Calculated properties

Task: estimate the optB86b-vdW result for cubic ZrCo5 (F-43m, no. 216).
Answer: volume 12.3 Å³/atom

Q: What does r2SCAN meta-GGA give for monoclinic ScTi5N6 (C2/m, no. 12) (at a pressure of 4 GPa)?
A: The volume is 9.7 Å³/atom.

Task: estimate the HSE06 hybrid DFT result for trigonal Ba2Li6In (P-3m1, no. 164) (-3% uniaxial deformation along [0001]).
Answer: volume 29.2 Å³/atom

Q: What does DFT (PBEsol) give for Co6PtPd (Fm-3m)?
A: The volume is 11.6 Å³/atom.

Q: What does DFT (PBEsol) give for tetragonal Rb2SBr4 (I4/mmm, no. 139)?
A: The volume is 36.4 Å³/atom.

Q: What does DFT (PBEsol) give for tetragonal Cu4NiAl5 (P4/mmm, no. 123)?
A: The volume is 12.6 Å³/atom.

Q: What does DFT-LDA give for rhombohedral ordered Al0.5Ga0.5 (R-3m, no. 166) (biaxially strained by -1.5% in the (0001) plane) (remark: doubtful: the k-mesh, or the interpolation on it, may be too coarse)?
A: The volume is 16.1 Å³/atom.

Q: What does r2SCAN meta-GGA give for Sn6S5 (C2/m) (-0.8% uniaxial strain along [001])?
A: The volume is 25.1 Å³/atom.

Q: What does MACE-MPA-0 (machine-learned potential) give for CoCu (P3m1) (at 2 GPa)?
A: The volume is 11.3 Å³/atom.

Q: What does DFT (PBEsol) give for tetragonal Rh8Cu (I4/mmm, no. 139) (at a pressure of 4 GPa)?
A: The volume is 13.3 Å³/atom.

Task: estimate the SevenNet-0 (machine-learned potential) result for monoclinic Hf2TiWNi2Si6 (Cm, no. 8).
Answer: volume 15.2 Å³/atom

Q: What does r2SCAN+D3(BJ) give for triclinic C5H6N2O4 (P-1, no. 2) (biaxially strained by +3% in the (010) plane)?
A: The volume is 9.6 Å³/atom.
As measured, unstrained C5H6N2O4 (P-1) has a volume of 9.88 Å³/atom (293 K, diffraction).